With LDA, we obtain for TiFePd$_{2}$ [#139] a volume per atom of 13.4 Å³ per atom. With WC, we obtain for ZnPbF$_{6}$ [#147] (remark: doubtful: it includes the strain energy of another functional's geometry) a formation energy per atom of -1.98 eV atom⁻¹. Calculations on Mn$_{5}$Ga$_{2}$Ge [#119] (+1% (001) biaxial strain) with PBEsol (remark: not the ground state) yield a volume per atom of 12.2 Å³ per atom. With EAM (force field), we obtain for FeCo$_{3}$Au$_{3}$ [#8] (uniaxially strained by +3% along [100]) a volume per atom of 13.7 Å³ per atom. Calculations on Hf$_{4}$GaS$_{8}$ [#216] with PBEsol yield a Poisson's ratio (Voigt–Reuss–Hill average) of 0.289, an isotropic aggregate V$_{P}$ of 3.629 km/s, a speed of sound (shear waves, polycrystal) of 1.978 km/s and a Θ$_{D}$ (elastic) of 239.1 K. With SevenNet-l3i5 (machine-learned potential), we obtain for CuCoAl$_{2}$ [#123] a bulk modulus B$_{0}$ of 168 GPa. With vdW-DF2, we obtain for CaRuCuSi$_{2}$ [#22] (I$\bar{4}$m2 ordering) a D(E) averaged from about 0.4 eV below to about 0.4 eV above E$_{F}$ of 0.554 states/eV per atom. Calculations on ordered Ag$_{2}$Sn$_{0.5}$Si$_{0.5}$STe$_{2}$ [#8] (uniaxially strained by +2.4% along [010]) with HSE06 yield a longest Si bond length in the first coordination shell of 2.486 Å and a mean transverse normal strain of -0.846 %. Calculations on Ir$_{2}$AgZn$_{5}$ [#139] (uniaxially strained by +0.5% along [100]) with MS0 yield a D(E) averaged from about 0.2 eV below to about 0.2 eV above E$_{F}$ of 0.385 states/eV per atom. Calculations on Ta$_{6}$ON$_{5}$ [#139] with PBEsol yield a volume per atom of 12.4 Å³ per atom. Calculations on MnPtSe$_{3}$S [#6] (uud spin arrangement) with TASK yield a magnetic moment per atom of 0.17 μ_B/atom. Calculations on MoNi$_{3}$ [#59] (-2.4% (010) biaxial strain) with PET-OMat-S (machine-learned potential) yield a volume per atom of 11.5 Å³ per atom. As measured, unstrained MoNi3 (Pmmn) has a volume of 11.90 Å³/atom (diffraction). Calculations on LaPbBi$_{2}$ [#123] with PET-OMat-S (machine-learned potential) yield a volume per atom of 31.5 Å³ per atom. With v2-sregTM, we obtain for Ca$_{2}$MgNi$_{4}$Al$_{3}$ [#115] (uniaxially strained by -0.8% along [001]) (remark: doubtful) a D(E) averaged from about 0.2 eV below to about 0.2 eV above E$_{F}$ of 0.569 states/eV per atom. Calculations on GeSeTe [#11] with LDA+SOC yield a calculated band gap of 0.00 eV. Calculations on Ta$_{2}$NiAs [#11] with v2-sregTM yield a D(E) averaged from about 0.2 eV below to about 0.2 eV above E$_{F}$ of 0.506 states/eV per atom.